C5H3ClN2O2 (P21/c): theory against experiment

Volume: measured: 12.15 Å³/atom (293 K, diffraction) | calculated: r2SCAN+rVV10 11.21 Å³/atom